DFT results

crystal; symmetry; system; expt.; functional; result
tetragonal ordered In0.8Al0.2Bi; No. 82; -; -; r²SCAN; "ρ_calc 6.839 g/cm3; average nearest-neighbor distance 2.842 Å; length of lattice vector a 10.55 Å; lattice parameter c 6.677 Å; mean nearest-neighbour (NN) distance of bismuth for a coordination number of 4 2.892 Å"
tetragonal Bi2Hf; No. 129; -; -; r²SCAN; "ρ_calc 12.21 g/cm3; average nearest-neighbor distance 3.076 Å; length of lattice vector a 4.301 Å; lattice parameter c 8.772 Å; mean first-shell distance ⟨R⟩ for the Bi site 3.137 Å"
LaIrSn3; I4mm; -; -; PBEsol; "ρ_calc 9.250 g/cm3; average nearest-neighbor distance 2.737 Å; length of lattice vector a 4.758 Å; lattice parameter c 10.90 Å; mean first-shell distance ⟨R⟩ for the Sn site 2.860 Å"
trigonal Ca2GeTe3; No. 164; -; -; r²SCAN; "ρ_calc 4.800 g/cm3; average nearest-neighbor distance 3.112 Å; length of lattice vector a 4.427 Å; lattice parameter c 10.92 Å; avg. NN distance at the Ge site (6 neighbors) 3.056 Å"
triclinic Al2Au2S2TeSe; No. 1; -; -; r²SCAN; "ρ_calc 6.032 g/cm3; average nearest-neighbor distance 2.353 Å; length of lattice vector a 6.372 Å; b 6.394 Å; lattice parameter c 6.572 Å; avg. NN distance at the Au site (4 neighbors) 2.752 Å"
Cd2SrO3; P-3m1; -; -; r²SCAN; "ρ_calc 6.952 g/cm3; average nearest-neighbor distance 2.414 Å; length of lattice vector a 3.473 Å; lattice parameter c 8.242 Å; avg. NN distance at the Cd site (6 neighbors) 2.399 Å"
Cd6TeS5; Cm; -; -; r2SCAN+D3(BJ); "ρ_calc 5.077 g/cm3; average nearest-neighbor distance 2.534 Å; length of lattice vector a 7.524 Å; b 13.01 Å; lattice parameter c 6.909 Å; lattice angle β of the conventional cell 111.5 deg"
SrAuZnSi2; I-4m2; -; -; r²SCAN; "ρ_calc 7.003 g/cm3; average nearest-neighbor distance 2.636 Å; length of lattice vector a 4.314 Å; lattice parameter c 10.35 Å; avg. NN distance at the Au site (4 neighbors) 2.569 Å"
trigonal TiW5N6; No. 156; -; -; PBEsol; "ρ_calc 12.56 g/cm3; average nearest-neighbor distance 1.960 Å; length of lattice vector a 2.940 Å; lattice parameter c 18.57 Å; avg. NN distance at the Ti site (4 neighbors) 1.912 Å"
monoclinic Co5Ni; No. 10; -; -; r²SCAN; "ρ_calc 9.129 g/cm3; average nearest-neighbor distance 2.466 Å; length of lattice vector a 4.297 Å; b 2.467 Å; lattice parameter c 6.063 Å; lattice angle β of the conventional cell 90.16 deg"
triclinic ordered Y2Se2.5S0.5; No. 2; -; -; r²SCAN; "ρ_calc 4.603 g/cm3; average nearest-neighbor distance 2.799 Å; length of lattice vector a 6.977 Å; b 6.982 Å; lattice parameter c 7.009 Å; mean nearest-neighbour (NN) distance of selenium for a coordination number of 4 2.853 Å"
tetragonal Mn2Sr2OTe2F2; No. 139; -; -; HSE06; "ρ_calc 5.370 g/cm3; average nearest-neighbor distance 2.485 Å; length of lattice vector a 4.228 Å; lattice parameter c 20.56 Å; avg. NN distance at the Te site (4 neighbors) 2.983 Å"
rhombohedral Ga2In2P3As; No. 160; -; -; r²SCAN; "ρ_calc 4.718 g/cm3; average nearest-neighbor distance 2.451 Å; length of lattice vector a 4.053 Å; lattice parameter c 39.85 Å; avg. NN distance at the As site (4 neighbors) 2.469 Å"
orthorhombic Co5Ta; No. 65; -; -; r²SCAN; "ρ_calc 11.30 g/cm3; average nearest-neighbor distance 2.456 Å; length of lattice vector a 3.555 Å; b 11.00 Å; lattice parameter c 3.576 Å; avg. NN distance at the Co site (12 neighbors) 2.537 Å"
trigonal RhKSe2; No. 164; -; -; r²SCAN; "ρ_calc 5.385 g/cm3; average nearest-neighbor distance 2.716 Å; length of lattice vector a 3.835 Å; lattice parameter c 7.263 Å; avg. NN distance at the K site (8 neighbors) 3.358 Å"
rhombohedral Bi3ScSe6; No. 160; -; -; r2SCAN+D3(BJ); "ρ_calc 6.845 g/cm3; average nearest-neighbor distance 2.819 Å; length of lattice vector a 4.063 Å; lattice parameter c 58.31 Å; avg. NN distance at the Bi site (6 neighbors) 2.953 Å"
orthorhombic PdNa2F3Br; No. 38; -; -; PBEsol; "ρ_calc 4.168 g/cm3; average nearest-neighbor distance 2.146 Å; length of lattice vector a 3.339 Å; b 9.444 Å; lattice parameter c 7.309 Å; avg. NN distance at the Na site (6 neighbors) 2.556 Å"
tetragonal Ti2YN3; No. 139; -; -; r²SCAN; "ρ_calc 5.561 g/cm3; average nearest-neighbor distance 2.085 Å; length of lattice vector a 3.191 Å; lattice parameter c 13.30 Å; avg. NN distance at the Ti site (6 neighbors) 2.221 Å"
tetragonal IrTa; No. 123; -; -; r²SCAN; "ρ_calc 19.57 g/cm3; average nearest-neighbor distance 2.796 Å; length of lattice vector a 2.869 Å; lattice parameter c 3.848 Å; avg. NN distance at the Ta site (12 neighbors) 2.820 Å"
Mg2YCu2; I4/mmm; -; -; r²SCAN; "ρ_calc 4.516 g/cm3; average nearest-neighbor distance 2.646 Å; length of lattice vector a 4.050 Å; lattice parameter c 11.86 Å; avg. NN distance at the Cu site (5 neighbors) 2.632 Å"
rhombohedral Rh4Pt3Ir; No. 166; -; -; r²SCAN; "ρ_calc 17.18 g/cm3; average nearest-neighbor distance 2.727 Å; length of lattice vector a 5.460 Å; lattice parameter c 13.36 Å; mean nearest-neighbour (NN) distance of iridium for a coordination number of 12 2.729 Å; mean nearest-neighbour (NN) distance of platinum for a coordination number of 12 2.729 Å"
trigonal La2Ag2SiGa; No. 156; -; -; r²SCAN; "ρ_calc 6.747 g/cm3; average nearest-neighbor distance 2.809 Å; length of lattice vector a 4.495 Å; lattice parameter c 8.316 Å; avg. NN distance at the Ga site (3 neighbors) 2.607 Å"
cubic CuPd2Zn; No. 225; +0.8% (110) biaxial strain; -; r²SCAN; "ρ_calc 10.41 g/cm3; average nearest-neighbor distance 2.593 Å; smallest first-neighbour distance of copper 2.594 Å; maximum first-shell bond length around copper 2.618 Å; ε_zz (z normal to the (110) plane) -0.668 %"
monoclinic Pt6VTiSc4; No. 12; -; -; r²SCAN; "ρ_calc 11.89 g/cm3; average nearest-neighbor distance 2.730 Å; length of lattice vector a 8.675 Å; b 7.001 Å; lattice parameter c 6.860 Å; lattice angle β of the conventional cell 103.7 deg"
tetragonal Mo7Ta; No. 123; -; -; r²SCAN; "ρ_calc 11.14 g/cm3; average nearest-neighbor distance 2.738 Å; length of lattice vector a 4.476 Å; lattice parameter c 6.347 Å; avg. NN distance at the Mo site (8 neighbors) 2.742 Å"
monoclinic CdPbSSe; No. 12; -; -; r²SCAN; "ρ_calc 7.229 g/cm3; average nearest-neighbor distance 2.836 Å; length of lattice vector a 13.66 Å; b 4.117 Å; lattice parameter c 7.145 Å; lattice angle β of the conventional cell 100.1 deg"
triclinic ordered Si0.25Ge0.75O2; No. 1; -; -; HSE06; "ρ_calc 3.017 g/cm3; average nearest-neighbor distance 1.686 Å; length of lattice vector a 5.079 Å; b 6.807 Å; lattice parameter c 6.894 Å; mean nearest-neighbour (NN) distance of silicon for a coordination number of 4 1.620 Å"
tetragonal SrSiP2; No. 122; -; -; r²SCAN; "ρ_calc 3.206 g/cm3; average nearest-neighbor distance 2.453 Å; length of lattice vector a 6.849 Å; lattice parameter c 7.846 Å; mean nearest-neighbour (NN) distance of phosphorus for a coordination number of 2 2.249 Å"
monoclinic Bi2Mg2AsP; No. 5; -; -; HSE06; "ρ_calc 5.856 g/cm3; average nearest-neighbor distance 2.599 Å; length of lattice vector a 8.832 Å; b 9.032 Å; lattice parameter c 4.837 Å; lattice angle β of the conventional cell 122.7 deg"
monoclinic HfNb5; No. 12; -; -; r²SCAN; "ρ_calc 9.534 g/cm3; average nearest-neighbor distance 2.819 Å; length of lattice vector a 10.38 Å; b 3.348 Å; lattice parameter c 6.719 Å; lattice angle β of the conventional cell 106.5 deg"
hexagonal Ba3BPO3; No. 194; -; a = 5.502, c = 13.506 Å (diffraction); r²SCAN; "ρ_calc 4.646 g/cm3; average nearest-neighbor distance 2.148 Å; length of lattice vector a 5.515 Å; lattice parameter c 13.62 Å; mean nearest-neighbour (NN) distance of barium for a coordination number of 3 2.743 Å"
Zn2Ga2Sn; P-3m1; -; -; r²SCAN; "ρ_calc 6.528 g/cm3; average nearest-neighbor distance 2.636 Å; length of lattice vector a 4.115 Å; lattice parameter c 6.747 Å; avg. NN distance at the Zn site (7 neighbors) 2.703 Å"